Na3VP3O9N (P213): theory against experiment

Volume
- experiment: 12.40 Å³/atom (298 K, diffraction)
- calculated, r²SCAN+U: 12.3 Å³/atom